Simulation summary

compound & symmetry & system & experiment & method & remark & result \\
\hline
monoclinic VTiCl6 & No. 12 & Ni substituting for vanadium (Ni_V), substitution level 1/4 & - & r2SCAN+rVV10 & - & cell parameter a 6.115 angstrom; lattice parameter b 10.59 angstrom; c lattice constant 5.862 angstrom; average distance from the impurity site to the 6 nearest atoms 2.382 angstrom; relative change in mean atomic volume -0.480 % \\
TiAgZn6 & P4/mmm & Al substituting for Zn (next to 2 Ag, 2 Ti and 8 Zn), 1 in 24 & - & r2SCAN & - & cell parameter a 4.088 angstrom; c lattice constant 7.063 angstrom; average distance from the impurity site to the 12 nearest atoms 2.776 angstrom; relative change in mean atomic volume 0.369 % \\
Ba2Pd3AgIn4 & C222 & Tl substituting for In (site 2 of 3), 1 in 12 & - & r2SCAN & - & cell parameter a 6.938 angstrom; lattice parameter b 6.950 angstrom; c lattice constant 10.51 angstrom; average distance from the impurity site to the 4 nearest atoms 2.819 angstrom; relative change in mean atomic volume 0.373 % \\
hexagonal SnPt & - & Ge substituting for Sn (Ge_Sn), 12.5% Ge substitution & - & r2SCAN & - & cell parameter a 4.097 angstrom; c lattice constant 5.464 angstrom; average distance from the impurity site to the 6 nearest atoms 2.647 angstrom; relative change in mean atomic volume -2.059 % \\
tetragonal AlBa2 & No. 139 & Pb substituting for Al (Pb_Al), substitution level 1/9 & - & r2SCAN & - & cell parameter a 4.273 angstrom; c lattice constant 15.15 angstrom; average distance from the impurity site to the 8 nearest atoms 3.596 angstrom; relative change in mean atomic volume 1.313 % \\
tetragonal iron (Fe) & No. 139 & substitutional In (In_Fe), substitution level 1/36 & - & PBEsol & doubtful: the cells may be in different spin or electronic states, so their differences needn't come from the stated change & cell parameter a 2.454 angstrom; c lattice constant 3.456 angstrom; relative change in mean atomic volume 5.458 % \\
Ca3La3Pd4 & C2 & - & - & r2SCAN & - & cell parameter a 11.22 angstrom; lattice parameter b 11.46 angstrom; c lattice constant 4.171 angstrom \\
cubic FeRuZrSc & No. 216 & Ta substituting for Zr (Ta_Zr), substitution level 1/8 & - & r2SCAN & - & cell parameter a 6.343 angstrom; average distance from the impurity site to the 8 nearest atoms 2.686 angstrom; relative change in mean atomic volume -0.762 % \\
BiSb3Se4Te2 & - & As substituting for Te (next to 1 Bi and 5 Sb) in a sheet, 1 in 4 & - & r2SCAN & - & cell parameter a 4.084 angstrom; lattice parameter b 7.224 angstrom; separation of the outermost nuclei along the surface normal 7.294 angstrom; average distance from the impurity site to the 6 nearest atoms 3.091 angstrom; relative variation of the area per atom -1.448 % \\
monoclinic Nb2TaK3O9 & No. 6 & Na substituting for K (Na_K) (site 3 of 3), substitution level 1/6 & - & r2SCAN & - & cell parameter a 4.027 angstrom; lattice parameter b 3.967 angstrom; c lattice constant 12.03 angstrom; average distance from the impurity site to the 12 nearest atoms 2.825 angstrom; relative change in mean atomic volume -0.671 % \\
rhombohedral AlAu4Mg2Sr & No. 166 & - & - & r2SCAN & - & cell parameter a 4.523 angstrom; c lattice constant 28.03 angstrom; density ρ 9.542 g/cm³; mean distance to the closest neighbouring atom 2.772 angstrom; closest atom–atom distance 2.663 angstrom \\
L10 NiFe & P4/mmm & In substituting for Ni, 1 in 16 & - & r2SCAN & - & cell parameter a 2.520 angstrom; c lattice constant 3.605 angstrom; average distance from the impurity site to the 12 nearest atoms 2.624 angstrom; relative change in mean atomic volume 2.561 % \\
MgHf4InC2 & P-6m2 & Cd substituting for In, 1 in 4 & - & r2SCAN & doubtful: the k-mesh, or the interpolation on it, may be too coarse & cell parameter a 3.292 angstrom; c lattice constant 15.27 angstrom; average distance from the impurity site to the 12 nearest atoms 3.213 angstrom \\
orthorhombic CaBaGe & No. 62 & - & - & HSE06 & - & cell parameter a 8.590 angstrom; lattice parameter b 5.105 angstrom; c lattice constant 9.230 angstrom; density ρ 4.103 g/cm³; mean distance to the closest neighbouring atom 3.220 angstrom; average bond length from Ca to its 4 closest atoms 3.138 angstrom \\
orthorhombic Cu4Ru12Ti15Ta & No. 69 & - & - & r2SCAN & - & cell parameter a 8.661 angstrom; lattice parameter b 12.30 angstrom; c lattice constant 17.36 angstrom \\
tetragonal RhNb4Ti4 & No. 139 & vanadium substituting for Nb, substitution level 1/12 & - & r2SCAN & - & cell parameter a 9.698 angstrom; c lattice constant 3.190 angstrom; average distance from the impurity site to the 8 nearest atoms 2.746 angstrom; relative change in mean atomic volume -0.984 % \\
In5Ga3Se8 & Pm & - & - & r2SCAN+D3(BJ) & - & cell parameter a 6.791 angstrom; lattice parameter b 3.915 angstrom; c lattice constant 16.62 angstrom \\
chromium monogermanide (CrGe) & - & thin (10-10)-oriented layer, roughly 12 angstroms thick & - & PBEsol & - & cell parameter a 4.117 angstrom; lattice parameter b 4.964 angstrom; mean distance to the closest neighbouring atom 2.415 angstrom; separation of the outermost nuclei along the surface normal 9.739 angstrom \\
cubic FeV3 & No. 223 & Al substituting for Fe (Al_Fe), substitution level 1/8 & - & r2SCAN & - & cell parameter a 4.636 angstrom; average distance from the impurity site to the 12 nearest atoms 2.652 angstrom; relative change in mean atomic volume 1.392 % \\
PuPt2Si2 & Cmme & Al substituting for Si (4-fold site), 1 in 12 & - & PBEsol & not the ground state & cell parameter a 5.864 angstrom; lattice parameter b 5.912 angstrom; c lattice constant 9.895 angstrom; average distance from the impurity site to the 4 nearest atoms 2.476 angstrom; relative change in mean atomic volume 0.465 % \\
CaYAu2Ga4 & Amm2 & Mg substituting for Ca, 1 in 4 & - & r2SCAN & - & cell parameter a 6.670 angstrom; lattice parameter b 4.457 angstrom; c lattice constant 10.24 angstrom; average distance from the impurity site to the 17 nearest atoms 3.264 angstrom; relative change in mean atomic volume -0.968 % \\
rhombohedral Nb3HfCa4N8 & No. 166 & - & - & r2SCAN & - & cell parameter a 6.397 angstrom; c lattice constant 16.66 angstrom \\
La3RhPt2Sn3 & P-62m & - & - & r2SCAN & - & cell parameter a 7.651 angstrom; c lattice constant 4.192 angstrom; density ρ 9.890 g/cm³; mean distance to the closest neighbouring atom 2.939 angstrom; closest atom–atom distance 2.800 angstrom \\
MgCr2O4 & Cmcm & - & a = 2.851, b = 9.489, c = 9.679 Å (powder, X-ray diffraction, on the paper's own axes) & HSE06 & not the ground state & cell parameter a 2.869 angstrom; lattice parameter b 9.476 angstrom; c lattice constant 9.651 angstrom \\
cubic palladium diselenide (PdSe2) & No. 205 & Mn substituting for Pd (Mn_Pd), substitution level 1/8 & - & r2SCAN & - & cell parameter a 6.176 angstrom; average distance from the impurity site to the 6 nearest atoms 2.415 angstrom; relative change in mean atomic volume -2.914 % \\
Ti4Mn3Pd & P4/mmm & - & - & PBEsol & - & cell parameter a 4.211 angstrom; c lattice constant 5.991 angstrom; density ρ 7.232 g/cm³; mean distance to the closest neighbouring atom 2.563 angstrom; average bond length from Mn to its 8 closest atoms 2.570 angstrom \\
trigonal ordered In0.25Ga0.75As0.75Sb0.25 & No. 156 & Sn substituting for As (Sn_As) (next to 3 Ga and 1 In), substitution level 1/12 & - & r2SCAN & - & cell parameter a 4.167 angstrom; c lattice constant 13.86 angstrom; average distance from the impurity site to the 4 nearest atoms 2.630 angstrom; relative change in mean atomic volume 1.128 % \\
tetragonal Zn2SnCdTe4 & No. 82 & Ga substituting for Cd (Ga_Cd), substitution level 1/4 & - & r2SCAN & - & cell parameter a 6.617 angstrom; c lattice constant 12.39 angstrom; average distance from the impurity site to the 4 nearest atoms 2.817 angstrom; relative change in mean atomic volume -0.352 % \\
tetragonal RhIr9Nb2 & No. 123 & Au substituting for Rh (Au_Rh), substitution level 1/4 & - & PBEsol & - & cell parameter a 3.867 angstrom; c lattice constant 11.62 angstrom; average distance from the impurity site to the 12 nearest atoms 2.779 angstrom; relative change in mean atomic volume 0.500 % \\
cubic FeRu2Ta & No. 225 & - & - & r2SCAN & - & cell parameter a 6.152 angstrom \\
R-niobium(V) oxide & No. 12 & H substituting for O (H_O) (next to 2 Nb), substitution level 1/30 & - & r2SCAN & - & cell parameter a 12.91 angstrom; lattice parameter b 3.841 angstrom; c lattice constant 3.942 angstrom; average distance from the impurity site to the 2 nearest atoms 1.960 angstrom; relative change in mean atomic volume -0.478 % \\
trigonal Nb2Ba3NaO9 & No. 164 & - & - & r2SCAN & - & cell parameter a 5.893 angstrom; c lattice constant 7.304 angstrom \\